Calculated properties

quicklime was studied in revPBE+D3 (remark: without LO-TO splitting), where its highest phonon wavenumber at q = 0 (without LO–TO splitting) equals 280 cm-1. Measurements on CaO (Fm-3m) find a highest zone-centre phonon of 311 cm⁻¹.
Within LDA, orthorhombic calcium chloride (Pnnm) is found to have a V/N of 26 Å^3/atom. Experimentally, it has a volume of 28.09 Å³/atom (diffraction).
eulytine-type BGO was studied in AM05, where its elastic tensor component C33 equals 108 GPa, its elastic tensor component C44 equals 41.0 GPa and its elastic tensor component C66 equals 41.0 GPa. Experimentally, Bi4Ge3O12 (I-43d) has a C44 of 43.6 GPa (single crystal, 298 K).
Within HSE06, corrected for spin-orbit coupling, platinum diselenide (P-3m1) (remark: it relaxed far from the starting structure) is found to have a calculated band gap of 1.5 eV. Measurements on PtSe2 (1T, P-3m1) find a band gap of 0.62 eV (film, bilayer, scanning tunneling spectroscopy).
Within r2SCAN, ClInS4Sb2 (C2/m) is found to have a calculated direct band gap of 1.86 eV. When it is measured, the band gap is 1.8 eV (UV-vis diffuse reflectance).
Within r2SCAN, Ga4S7Sn (Pc) is found to have a formation enthalpy of -0.8 eV atom⁻¹.
potassium chloride was studied in PBE0, where its Debye temp. equals 234 K. When it is measured, the Debye temperature is 230 K (sylvite).
P12PrRu4 (Im-3) was studied in LDA, where its aggregate shear modulus equals 109 GPa, its E (polycrystalline average) equals 274 GPa, its Poisson's ratio of a randomly oriented polycrystal equals 0.255, its elastic tensor component C11 equals 330 GPa, its elastic tensor component C12 equals 114 GPa and its elastic tensor component C13 equals 114 GPa.